{"formula": "orthorhombic NbPRh", "sg": "Pnma", "xc": "LDA", "D(E) averaged from about 0.4 eV below to about 0.4 eV above EF [states/eV per atom]": 0.629}
{"formula": "Ti4NiZn", "sg": "P4/mmm", "case": "(110) surface, 6.3 Å film", "xc": "r²SCAN", "magnetic moment [μB/atom]": 0.51}
{"formula": "Sc3RhAu2", "sg": "P4/mmm", "case": "(110) surface, 9.3 Å film", "xc": "PET-OMat-S (machine-learned potential)", "surface energy [J/m^2]": 1.13}
{"formula": "Sr3In2P4", "sg": "Pnnm", "case": "(001) surface, 6.4 Å film", "xc": "HSE06", "calculated Eg [eV]": 0.61}
{"formula": "orthorhombic La2STe2", "sg": "Cmc21", "case": "Se dopant on a Te site (SeTe) (10-fold site), 1 out of 12", "xc": "HSE06", "calculated largest energy gap near the Fermi level [eV]": 1.888, "calculated energy gap between occupied and unoccupied states [eV]": 1.888}
{"formula": "In5GaP3As3", "sg": "Cm", "xc": "WC", "calculated energy gap between occupied and unoccupied states [eV]": 0.150}
{"formula": "tetragonal Bi4Ni (100)", "sg": "P4/nbm", "case": "9.7 Å thick film", "xc": "SG4", "D(E) averaged from about 0.2 eV below to about 0.2 eV above EF [states/eV per atom]": 0.566}
{"formula": "fluorite-type NiSi2", "case": "In dopant on a Ni site (InNi), 1 out of 16", "xc": "BEEF-vdW", "remark": "doubtful", "D(E) averaged from about 0.4 eV below to about 0.4 eV above EF [states/eV per atom]": 0.357}
{"formula": "orthorhombic Ag2CuNi4", "sg": "Cmcm", "xc": "MACE-MPA-0 (machine-learned potential)", "heat of formation [eV/atom]": 0.16}
{"formula": "tetragonal AlCaIr2Nb", "sg": "I-4m2", "xc": "LDA", "D(E) averaged from about 0.4 eV below to about 0.4 eV above EF [states/eV per atom]": 0.734}
{"formula": "tetragonal MoPt7", "sg": "I4/mmm", "case": "neutral Pt-site vacancy (VPt) (next to 12 Pt), 40-atom supercell, Pt-rich conditions", "xc": "OFR2", "remark": "doubtful: it includes the strain energy of another functional's geometry", "formation energy E_f [eV]": 1.18}
{"formula": "Hf5TaC6", "case": "(010) film, about 15 Å thick ({110} on the underlying cubic axes), with Si for the outermost C", "xc": "HSE06", "calculated Eg [eV]": 0.00}
{"formula": "orthorhombic C3Si2Ti", "sg": "Imm2", "xc": "PBEsol", "heat of formation [eV/atom]": -0.10}
{"formula": "Cu3Al", "sg": "P3m1", "case": "(11-20) surface, 6.6 Å film", "xc": "EAM (force field)", "surface energy [J/m^2]": 1.41}
{"formula": "InGa2PAs2", "sg": "P3m1", "case": "Se substituting for P (site 2 of 2), 1 in 8", "xc": "PET-OMat-S (machine-learned potential)", "energy of substitution [eV]": -0.16}
{"formula": "In5Cl3I2", "sg": "C2/m", "case": "(100) surface, 19.0 Å film", "xc": "SCAN+rVV10", "ionisation energy [eV]": 5.41}
{"formula": "monoclinic InMg7", "sg": "C2/m", "xc": "LDA", "D(E) averaged from about 0.4 eV below to about 0.4 eV above EF [states/eV per atom]": 0.419}
{"formula": "SrRuRhSi2", "sg": "I-4m2", "case": "(100) surface, 8.3 Å film", "xc": "r²SCAN", "avg. NN distance rNN [Å]": 2.501, "geometric slab thickness excluding atomic radii [Å]": 6.685, "minimum nearest-neighbour distance [Å]": 2.292}
{"formula": "tetragonal BaCoMnP2 (100)", "sg": "I-4m2", "case": "7.6 Å thick film", "xc": "r2SCAN+rVV10", "remark": "doubtful", "magnetic moment [μB/atom]": 0.54}
{"formula": "tetragonal HfInIr2 (100)", "sg": "I4/mmm", "case": "8.6 Å thick film", "xc": "rev-vdW-DF2", "WF [eV]": 4.50}
{"formula": "trigonal Cu4Pd7Ti", "sg": "P-3m1", "xc": "EAM (force field)", "remark": "without LO-TO splitting", "maximum zone-center phonon frequency (no LO-TO splitting) [1/cm]": 263}
{"formula": "hexagonal CGa2Mo2", "sg": "P63/mmc", "case": "Ge dopant on a Ga site (GeGa), 1 out of 16", "xc": "r²SCAN", "a-axis lattice constant [Å]": 3.052, "length of lattice vector c [Å]": 17.90, "average distance from the dopant site to its 10 nearest neighbors [Å]": 2.876, "lattice volume change on a per-atom basis [%]": 0.155}
{"formula": "monoclinic GePb3Se4", "sg": "Pm", "xc": "rVV10", "cell volume per atom [A^3/atom]": 30.9}
{"formula": "rhombohedral Ge3Se4TeY8", "sg": "R-3m", "case": "S dopant on a Se site (SSe) (site 1 of 2), 1 out of 8", "xc": "LDA", "D(E) averaged from about 0.4 eV below to about 0.4 eV above EF [states/eV per atom]": 0.269}
{"formula": "Sc5HfZn6", "sg": "Cmmm", "case": "(010) surface, 20.9 Å film", "xc": "r²SCAN", "avg. NN distance rNN [Å]": 2.848, "geometric slab thickness excluding atomic radii [Å]": 18.89, "minimum nearest-neighbour distance [Å]": 2.802}
{"formula": "Zr2Co2Sn", "sg": "Cmmm", "xc": "r2SCAN+rVV10", "calculated Eg [eV]": 0.00}
{"formula": "tetragonal CuNi2Zr (100)", "sg": "I4/mmm", "case": "3.8 Å thick film", "xc": "LDA", "WF [eV]": 4.13}
{"formula": "hexagonal TaW2", "sg": "P63/mmc", "xc": "r²SCAN", "a-axis lattice constant [Å]": 5.277, "length of lattice vector c [Å]": 8.613, "crystallographic density Dx [g cm⁻³]": 17.54, "avg. NN distance rNN [Å]": 2.742, "average nearest-neighbor distance around Ta (CN = 16) [Å]": 3.125}
{"formula": "tetragonal SSe2Zn3 (100)", "sg": "I-4m2", "case": "7.8 Å thick film", "xc": "HSE06", "surface energy [J/m^2]": 0.38}
{"formula": "D019 Ir3W", "observed": "volume 14.35 Å³/atom (diffraction)", "xc": "vdW-DF2", "cell volume per atom [A^3/atom]": 15.9}
{"formula": "Ag4CuIn", "sg": "P3m1", "xc": "PBEsol", "D(E) averaged from about 0.4 eV below to about 0.4 eV above EF [states/eV per atom]": 0.280}
{"formula": "tetragonal Al3Ru2Zn", "sg": "P4/mmm", "case": "Ag dopant on a Zn site (AgZn), 1 out of 4", "xc": "HSE06", "energy of substitution [eV]": 0.19}